- tetragonal ZrCu6Al (space group P4/mmm): r²SCAN V/N 13.4 Å³ per atom
- trigonal RbNaCdF6 (space group P312): LDA V/N 17.2 Å³ per atom
- NiAs-type VP (space group P63/mmc), started as NiAs type: PBEsol V/N 12.9 Å³ per atom [observed: volume = 13.62 Å³/atom (diffraction)]
- Sc2IrAg (space group Fm-3m): r²SCAN V/N 18.0 Å³ per atom